Calculated properties

DFT (r2SCAN) run on hcp In (P63/mmc), (0001) surface, 10.5 Å film finished: specific surface energy = 0.3 J/m² [lab value: In (I4/mmm): mean surface energy 0.63 J/m² (generally measured just below melting point)]
HSE06@PBE run on marcasite-type ruthenium diarsenide (Pnnm, orthorhombic) (remark: doubtful) finished: computed largest spacing between adjacent energy levels near the Fermi level = 0.934 eV, computed energy of the lowest unoccupied state relative to the highest occupied state = 0.934 eV [lab value: band gap 0.69 eV (powder, temperature-dependent resistivity)]
DFT (PBEsol) run on monoclinic MgGeO3 (magnesium metagermanate) (C2/m, monoclinic), In-for-Ge substitution, x_In = 16.7% finished: cell length a = 12.64 Å, cell length b = 3.090 Å, c lattice constant = 5.867 Å, mean dopant-site bond length (CN = 4) = 2.032 Å, relative change in volume per atom = 3.086 %
DFT (PBEsol) run on orthorhombic TaW (100) surface (Cmmm, orthorhombic), 4.8 Å thin film finished: work function φ = 3.8 eV
DFT (PBEsol) run on Heusler MnAu2Al finished: DOS within ~0.2 eV of EF = 0.390 states/eV per atom, average Fermi velocity = 8.012 10⁵ m/s, spin polarization P close to the Fermi level = -24.19 %, largest atomic spin magnetic moment = 3.605 μ_B
rev-vdW-DF2 run on tetragonal SnPbO2 (P4/nmm, tetragonal), freestanding sheet, 4 layers thick finished: CBM depth below vacuum = 4.0 eV
DFT (PBE) run on InGaAlN3 (Cm), neutral N vacancy (next to 1 Ga and 3 In), 36-atom cell, from the pure elements finished: formation enthalpy = 1.4 eV
DFT-LDA run on orthorhombic ordered Hf1.5Ti1.5N2O3 (Amm2, orthorhombic), neutral Hf-on-Ti antisite (next to 2 N and 4 O), 48-atom supercell, referenced to the pure elements finished: formation enthalpy = -0.9 eV